compound & symmetry & case & observed & method & remark & result \\
\hline
(010)-oriented ordered W$_{0.5}$Mo$_{0.5}$Si$_2$ surface & Cmmm & 7.8 Å slab & - & PET-OMAD-S (machine-learned potential) & - & surface energy 2.5 J/m2 \\
(110)-oriented diamond cubic silicon surface & - & d$_{slab}$ = 11.5 Å, hydrogen termination & - & WC & - & ionization energy 4.7 eV \\
Ga1 Sb3 Se4 Te2 & Cm & isolated sheet, number of layers: 2 & - & rev-vdW-DF2 & - & density of states within about 0.2 eV of the Fermi level 0.082 states/eV per atom \\
Sb2 Se1 Te2 & P1 & - & Sb2 Se1 Te2 (R-3m): band gap 0.34 eV (296 K, optical transmission) & HSEsol & - & theoretical widest gap near the Fermi level 0.414 eV; theoretical gap between filled and empty levels 0.414 eV \\
O3 Pd1 Sr2 & Immm & at a (001) biaxial strain of +3.6% & - & MS2 & - & theoretical widest gap near the Fermi level 0.628 eV; theoretical gap between filled and empty levels 0.628 eV \\
Pd2Au3Cu2Si3 & P2/m & - & - & PBEsol & - & volume 15 Å³/atom \\
Cd1 Cs2 F4 & I4/mmm & - & - & LDA & doubtful: it includes the strain energy of another functional's geometry & formation energy -2.7 eV/atom \\
(001)-oriented Au1 Cu1 Sn2 surface & Pnnm & 8.7 Å slab & - & PBEsol & - & density of states within about 0.2 eV of the Fermi level 0.378 states/eV per atom \\
Ti2N2ClBr & - & nanosheet & - & HSE06 & - & theoretical widest gap near the Fermi level 1.608 eV; theoretical gap between filled and empty levels 1.608 eV \\
Y2AlSi2 & Immm & (100) surface, 8.1 Å film & - & PBEsol & - & surface energy 1.6 J/m2 \\
H3 In1 O3 & P6$_3$/m & - & H3 In1 O3 (Im-3): formation enthalpy -895 kJ/mol, or -1.33 eV/atom (298 K) & SevenNet-l3i5+D3(BJ) (machine-learned potential) & - & formation energy -1.2 eV/atom \\
(001)-oriented B20 manganese monosilicide surface & P2$_1$3 & 8.9 Å slab & - & AM05 & - & density of states within about 0.2 eV of the Fermi level 0.601 states/eV per atom; spin polarisation near the Fermi level -33.81 %; largest spin moment on one atom 2.844 μB \\
(100)-oriented orthorhombic lead(II) chloride surface & - & 7.5 Å slab & - & WC & - & ionization energy 5.4 eV \\
(111)-oriented L12 Ni$_3$Fe surface & Pm$\bar{3}$m & 10.2 Å slab & - & WC & doubtful: it includes the strain energy of another functional's geometry & surface energy 2.3 J/m2 \\
Ru1 Si2 & Fm$\bar{3}$m & - & - & optB88-vdW & - & volume 16 Å³/atom \\
PdTaNbS6 & Cm & sheet, 1 layer & - & rev-vdW-DF2 & - & work function 5.8 eV \\
Ni1 O8 Pt3 & P$\bar{3}$m1 & - & - & rev-vdW-DF2 & - & volume 11 Å³/atom \\
anti-Th3P4-type La$_4$Sb$_3$ & - & point defect $\mathrm{B_{i}}^{0}$, lanthanum-rich, 28 atoms/cell & - & WC & doubtful: it includes the strain energy of another functional's geometry & formation energy 1.5 eV \\
NaAg3Ta2Sb2O12 & R3 & - & - & SevenNet-0 (machine-learned potential) & - & shear modulus (Hill average) 72.42 GPa; Young's modulus (Hill average) 190.1 GPa; highest zone-centre vibration of the computed cell 845.9 cm⁻¹; energy of mixing from Ag2TaSbO6 and Na2TaSbO6 in the R-3 structure -0.386 meV/atom; Poisson's ratio (Hill average) 0.312; longitudinal speed of sound in a polycrystal 5.870 km/s \\
Pd2TeSe3 & P21 & sheet, 2 layers & - & HSEsol & doubtful & electron affinity 4.2 eV \\
C2 Si1 Ta1 & P3m1 & - & - & PBEsol & doubtful: it includes the strain energy of another functional's geometry & formation energy 0.1 eV/atom \\
(010)-oriented Cu2 Ni1 Pt1 surface & Cm & 7.9 Å slab & - & BLYP & doubtful & spin polarisation near the Fermi level -52.49 % \\
ordered Na$_{0.5}$Li$_{0.5}$TaO$_3$ & R3 & point defect $\mathrm{Zr_{Ta}}$ (site 1 of 2), 1-in-8 replacement & - & PBEsol & - & lattice constant a 5.364 Å; lattice constant c 13.83 Å; mean distance from the doped site to its 6 nearest neighbours 2.073 Å; change in volume per atom 1.412 % \\
W2MoSi6 & C222 & (001) surface, 19.9 Å film & - & r2SCAN+rVV10 & doubtful: it includes the strain energy of another functional's geometry & surface energy 2.4 J/m2 \\